[r²SCAN] Ba3RhO5 (space group Immm): cell volume per atom = 17 Å3/atom
[PBE] trigonal Li2HfF6 (space group P-31m): cell volume per atom = 12 Å3/atom [measured: volume = 11.06 Å³/atom (293 K, diffraction)]
[r²SCAN+rVV10] cubic CsFeO2: cell volume per atom = 19 Å3/atom
[r²SCAN] Li4Si3O8 (space group P-4): cell volume per atom = 10 Å3/atom
[r²SCAN+rVV10] tetragonal Na4Fe2BeAs4 (space group I-42m): cell volume per atom = 20 Å3/atom
[PBE] hexagonal ZrAuGa (space group P-6m2): cell volume per atom = 19 Å3/atom
[r²SCAN] NaScTi2O6 (space group R3): cell volume per atom = 11 Å3/atom
[r²SCAN] monoclinic Li5Ta3S10 (space group C2/m): cell volume per atom = 19 Å3/atom
[r²SCAN] orthorhombic TaSbO4F2 (space group I212121): cell volume per atom = 18 Å3/atom
[r²SCAN+U] FeVMoO7 (space group Cc): cell volume per atom = 19 Å3/atom [measured: FeVMoO7 (P-1): volume = 14.30 Å³/atom (153 K, diffraction)]
[r²SCAN+U] trigonal Mg3NiMn2O6 (space group P-3m1): cell volume per atom = 10 Å3/atom
[r²SCANh] tetragonal Li5TlO4 (space group I-42m): cell volume per atom = 10 Å3/atom [measured: Li5TlO4 (P42/nmc): volume = 10.34 Å³/atom (diffraction)]